Computed values

- triclinic C9H8BrNO (P-1, no. 2): r2SCAN0 calculated minimum direct band gap 5.027 eV
- orthorhombic O2Si (Ama2, no. 40), under 16 GPa pressure: MACE-MPA-0 (machine-learned potential) V/N 11 Å^3/atom [expt.: O2Si (P3221) at ambient pressure: volume 12.56 Å³/atom (diffraction)]
- ScAg5As (P4/mmm), on the lattice of ScPd5As: HSE06 calculated electronic band gap 0.0 eV
- TaCu5 (P-62m), +3% uniaxial strain along [0001], other dimensions held: r²SCAN mean NN distance 2.583 angstrom, shortest bond length from Ta to its first coordination sphere 2.591 angstrom, maximum distance from Ta to its first-shell neighbors 2.702 angstrom
- rhombohedral B2Bi5Ga2In (R3m, no. 160): rVV10 calculated electronic band gap 0.0 eV
- Li10SiP2Se12 (P42mc), +0.5% uniaxial strain along [100]: HISS calculated electronic band gap 2.9 eV
- tetragonal AgPtRu6 (P4/mmm, no. 123): rev-vdW-DF2 density of states within about 0.2 eV of the Fermi energy 1.289 states/eV per atom
- cubic CaO6RaSbSc (F-43m, no. 216): HSE06 formation energy -2.7 eV atom⁻¹